V3ScO9 [C2/c, monoclinic]
functional: DFT (r2SCAN)
volume: 16.4 Å³/atom

Ru(SO4)2 [C2/m]
functional: r2SCAN+rVV10
volume: 12.7 Å³/atom

K2NaRhF6 [Fm-3m]
functional: DFT (r2SCAN)
volume: 14.4 Å³/atom
lab value: volume = 14.62 Å³/atom (diffraction)

ThCl4 (thorium chloride) [I4_1/amd, tetragonal]
functional: r2SCAN+rVV10
volume: 27.0 Å³/atom
lab value: volume = 26.88 Å³/atom (diffraction)

In2Ba3O5Cl2 [I4/mmm, tetragonal]
functional: DFT (r2SCAN)
volume: 18.9 Å³/atom
lab value: volume = 18.64 Å³/atom (diffraction)

BaInBF6 [P1, triclinic]
functional: r2SCAN+rVV10
volume: 15.4 Å³/atom

WTe2 [P-6m2]
functional: r2SCAN+rVV10
volume: 26.6 Å³/atom

ZrSr6O8 [Fm-3m, cubic]
functional: DFT (r2SCAN)
volume: 17.4 Å³/atom

Zn5SeS4 [P3m1]
functional: DFT (r2SCAN)
volume: 20.2 Å³/atom

Ba(ClO3)2·H2O [C2/c, monoclinic]
functional: DFT (r2SCAN)
volume: 13.7 Å³/atom
lab value: volume = 13.44 Å³/atom (diffraction)

Cr5BaS8 [C2/m, monoclinic]
functional: DFT (r2SCAN)
volume: 18.5 Å³/atom

CaPO3F·2H2O [P-1, triclinic]
functional: r2SCAN+rVV10
volume: 9.9 Å³/atom
lab value: volume = 10.41 Å³/atom (diffraction)

Cu2MgSnSe4 (copper magnesium tin selenide) [P-42m, tetragonal]
functional: DFT (r2SCAN)
volume: 24.0 Å³/atom

VN2F4 [P2/m, monoclinic]
functional: r2SCAN+U+rVV10
volume: 14.8 Å³/atom

SrCaCoP2O8 [P-1, triclinic]
functional: r2SCAN+U
volume: 12.6 Å³/atom

NpCuKS3 [Cmcm, orthorhombic]
functional: DFT (r2SCAN)
volume: 23.8 Å³/atom
lab value: volume = 23.42 Å³/atom (296 K, diffraction)